DFT results

crystal & space group & case & lab value & method & remark & result \\
\hline
InGaAl2P4 & I-4 & - & - & DFT-r2SCAN & - & static dielectric constant 11 \\
Al6AuBa & P4/mmm, tetragonal & - & - & PET-OMAD-S (machine-learned potential) & without LO-TO splitting & highest zone-center phonon frequency 363 cm⁻¹ \\
Sr2YNbO6 (strontium yttrium niobate) & C2/m, monoclinic & - & - & DFT-PBEsol & without LO-TO splitting & highest zone-center phonon frequency 781 cm⁻¹ \\
fct iron platinum & - & uniaxial strain ε = +1% along [100] & FePt (P4/mmm): ordered moment = 2.8 μB (for Fe, by neutron diffraction, on a bulk sample) & r2SCAN-L & - & density of states within about 0.2 eV of the Fermi level 0.665 states/eV per atom; mean Fermi velocity 4.995 10⁵ m/s; spin polarisation near the Fermi level -47.55 %; largest spin moment on one atom 3.038 μB; energy relative to the unstrained cell 0.427 meV/atom; uniaxial stress, positive in tension 2.744 GPa \\
NiSn & P6_3/mmc, hexagonal & lattice fixed to that of IrSn & - & DFT-r2SCAN & - & density of states within about 0.2 eV of the Fermi level 0.597 states/eV per atom; spin polarisation near the Fermi level -9.86 %; largest spin moment on one atom 0.115 μB \\
CdPb2SnTe4 & P4mm, tetragonal & -1.6% biaxial strain parallel to (110) & - & optB88-vdW & - & density of states within about 0.2 eV of the Fermi level 0.122 states/eV per atom; energy relative to the unstrained cell 5.991 meV/atom; mean in-plane stress, positive in tension -1.834 GPa \\
ZnSc2GeN4 & I-4 & - & - & r2SCAN0+SOC & - & calculated band gap 5.0 eV \\
ottemannite tin sesquisulfide & - & -0.5% biaxial strain parallel to (001) & unstrained Sn2S3 (Pnma): band gap = 1.1 eV (single crystal, 300 K, indirect, XPS and IPES) & DD-RSH-CAM+SOC & - & calculated band gap 1.3 eV \\
BaCa3MgTe5 & Cm, monoclinic & - & - & DFT-PBEsol & without LO-TO splitting & highest zone-center phonon frequency 205 cm⁻¹ \\
SSe3Sn4Te4 & Cm, monoclinic & - & - & DFT (LDA) & - & formation energy -0.2 eV per atom \\
Pb5Se4Te & R-3m, rhombohedral & at 8 gigapascals & - & LAK & - & calculated smallest direct gap 0.672 eV \\
CuPt2Zn & I4/mmm, tetragonal & - & - & DFT-PBEsol & - & calculated band gap 0.0 eV \\
CuGa5Te8 & P-42m & - & - & PET-OMat-S (machine-learned potential) & - & formation energy -0.3 eV per atom \\
C2GeSi7 & R3m, rhombohedral & at 2 gigapascals & - & r2SCAN+SOC & - & density of states within about 0.2 eV of the Fermi level 0.074 states/eV per atom \\
CsZnTlH4 & I4mm & - & - & DFT-PBEsol & - & formation energy 0.0 eV per atom \\
GeTaTi2 & Fm-3m, cubic & - & - & rev-vdW-DF2 & - & calculated band gap 0.0 eV \\
Ca2Zn2Sb2O & P63/mmc & - & - & DFT-PBEsol & - & mean electron effective mass 0.30 electron masses \\
Ag2AsBaCaP & C2/m, monoclinic & - & - & DFT-PBEsol & doubtful: the gap is so narrow that the bands may be crossed or inverted & calculated smallest direct gap 0.119 eV \\
AlIn2N4Sc & Cmmm, orthorhombic & - & - & DFT-PBEsol & doubtful & mean electronic relative permittivity 8.684; long-wavelength refractive index (mean over directions) 2.947 \\
Al2AsInSb2 & P3m1, trigonal & - & - & MACE-MPA-0 (machine-learned potential) & - & shear modulus (Hill average) 21.90 GPa; Young's modulus (Hill average) 57.17 GPa; elastic constant C11 81.14 GPa; elastic constant C12 33.82 GPa; elastic constant C13 29.40 GPa; elastic constant C33 92.93 GPa \\
AuCuK2Se2 & C2/m, monoclinic & - & - & DFT-r2SCAN & - & volume 31 Å³ per atom \\
CuInSe2 (copper indium diselenide) & P-4m2, tetragonal & -3% biaxial strain parallel to (001) & unstrained CuInSe2 (chalcopyrite, I-42d): band gap = 1.04 eV & AK13 & - & calculated smallest direct gap 0.546 eV \\
HfZrTaCu & I4/mmm & - & - & PET-OMat-S (machine-learned potential) & - & formation energy 0.0 eV per atom \\
GaInP3Y & P6_3mc, hexagonal & - & - & DFT-PBEsol & - & calculated band gap 0.6 eV \\